* K4ClF3 (Pm-3m, cubic): PET-OMAD-S (machine-learned potential) compression modulus 24 GPa
* GaAl2BN4 (I-42m, tetragonal), +0.8% biaxial strain in the (100) plane: PBEsol on HSE06 bands+SOC μn (directional avg., T = 300 K) 632.9 cm²/(V s), 300 K electron mobility averaged within the strain plane 575.0 cm²/(V s), μn (300 K, normal to strain plane) 748.5 cm²/(V s), directionally averaged hole mobility at 300 K 71.55 cm²/(V s), mean in-plane hole mobility at 300 K (plane of strain) 64.87 cm²/(V s), hole mobility μh normal to the plane of strain at 300 K 84.91 cm²/(V s)
* TlGaPAs (R3m, rhombohedral): DFT-LDA lowest zone-center optical phonon frequency (negative if imaginary) 44.38 cm-1
* rock-salt lanthanum monotelluride: DFT-LDA atomic volume 32.3 Å^3/atom; vs measured: volume 33.11 Å³/atom (diffraction)
* PbS (P63/mmc): SCAN directionally averaged hole effective mass (harmonic mean) 0.280 mₑ; vs measured: PbS (halite, Fm-3m): hole mass 0.1 m_e (density-of-states)
* w-aluminium nitride, at 5 GPa: HSE06@PBE calculated smallest direct gap 5.765 eV; vs measured: AlN (adamantine, P63mc) at ambient pressure: band gap 6.2 eV (300 K)
* CuAu-ordered Ga0.5Al0.5As: GGA-PBEsol longitudinal sound velocity vl (polycrystalline) 5.293 km/s, polycrystalline shear wave velocity 3.028 km/s, elastic Debye temperature θD 353.0 K
* VZrC2 (P-6m2, hexagonal): GGA-PBEsol (remark: without LO-TO splitting) highest Γ-point phonon frequency 766 cm-1
* LaSnPb2 (P4/mmm, tetragonal): PET-OMAD-S (machine-learned potential) polycrystalline shear wave velocity 1.075 km/s, elastic Debye temperature θD 118.4 K
* Zn3NSb (Pm-3m): GGA-PBEsol density of states within about 0.2 eV of the Fermi energy 0.246 states/eV per atom
* TaW2N3 (P-6m2, hexagonal): GGA-PBEsol mass density 15.96 g/cm^3, mean distance to the closest neighbouring atom 2.188 angstrom, cell length a 2.875 angstrom, unit-cell parameter c 8.587 angstrom, average distance from the W site to its 6 nearest neighbors 2.185 angstrom
* ScCo2Si2 (I4/mmm): DFT-LDA density of states within about 0.4 eV of the Fermi energy 0.540 states/eV per atom